DFT results

SnGe2SeTe2 [Cm, No. 8] by HSE06@PBE → calculated minimum direct band gap 0.702 eV
C18H10Cl2O2S2 [P-1, No. 2] by HSE06+D3 → calculated minimum direct band gap 2.077 eV [observed: optical gap 2.08 eV (295 K, optical spectroscopy)]
HfPt2S2Se4 [P3m1, No. 156] by vdW-DF2 → calculated minimum direct band gap 0.923 eV
S [P3221, No. 154], ε_[0001] = +0.5%, uniaxial by RS-DDH → calculated minimum direct band gap 3.877 eV
MgSn2ZnTe4 [Pmm2, No. 25] by r2SCAN → calculated minimum direct band gap 0.552 eV
Sr2CuO2I [R-3m, No. 166], biaxially strained by -0.8% in the (0001) plane by sX-LDA → calculated minimum direct band gap 3.633 eV
ZrS3 [Cmcm, No. 63], under an applied pressure of 1.5 GPa by HSE06+D3 → calculated minimum direct band gap 1.778 eV, reciprocal of the direction-averaged inverse hole effective mass 0.971 m_e [observed: ZrS3 (P21/m) at ambient pressure: hole mass 0.87 m_e (along b, nano-ARPES); ZrS3 (ZrSe3 type, P21/m) at ambient pressure: smallest direct gap 2.57 eV (single crystal, E perpendicular to b, optical absorption)]
C18H22As2O4 [P-1, No. 2] by r²SCAN+D3(BJ) → calculated minimum direct band gap 2.968 eV